CdMn3O7 (R-3, No. 148) by PBE+U => volume per atom 12.5 Å3/atom
ordered NiAs0.5Sb0.5 (P-6m2, No. 187), +1.5% uniaxial strain along [11-20] by DFT (r2SCAN) => volume per atom 15.7 Å3/atom
ordered CsPbBr1.5I1.5 (Pmmm, No. 47), at 0.5 GPa by DFT (PBEsol) => volume per atom 43.6 Å3/atom
NaLaTi2O6 (I-42m) by DFT (PBE) => volume per atom 11.8 Å3/atom
ordered Si0.5Sn0.5 (Pm-3m, No. 221) by DFT (r2SCAN) => volume per atom 20.9 Å3/atom
RuWCN (Pmm2, No. 25) by DFT (PBE) => volume per atom 10.2 Å3/atom
TaSiC2 (P3m1), P3m1 order with 38% unlike pairs by DFT (PBE) => volume per atom 12.5 Å3/atom
Hf4CN2 (I-4m2, No. 119), -0.75% uniaxial strain along [110] by DFT (PBE) => volume per atom 13.7 Å3/atom
ReMoO6 (P2/m, No. 10) by DFT (r2SCAN) => volume per atom 14.7 Å3/atom
TiSi2O6 (C2, No. 5), -1% biaxial strain in the (001) plane by rigid-ion Morse (force field) => volume per atom 14.1 Å3/atom
ScAu2FeO4 (C2/m), -0.5% biaxial strain in the (001) plane by DFT (PBE) => volume per atom 13.4 Å3/atom
YSc2N3 (Cmcm, No. 63), -2.25% uniaxial strain along [010] by DFT (PBE) => volume per atom 14.7 Å3/atom
CuSnF6 (R-3, No. 148) by PET-OMat-S (machine-learned potential) => volume per atom 14.0 Å3/atom [expt.: volume 13.12 Å³/atom (diffraction)]
HfPtP2Cl2 (P2/m, No. 10) by DFT (r2SCAN) => volume per atom 20.8 Å3/atom
WMo7Ir5Pt3 (Pm) by DFT (PBEsol) => volume per atom 14.7 Å3/atom
strontium titanate (SrTiO3) (P4mm, No. 99) by DFT (PBEsol) => volume per atom 11.8 Å3/atom [expt.: SrTiO3 (Pm-3m): volume 11.91 Å³/atom (diffraction)]